Benchmark for perovskite-type TmRh3B

### Volume
| source | value | notes |
|---|---|---|
| r2SCAN meta-GGA | 14.24 Å³/atom | calculated |
| DFT (PBE) | 14.56 Å³/atom | calculated |
| measured | 14.24 Å³/atom | diffraction |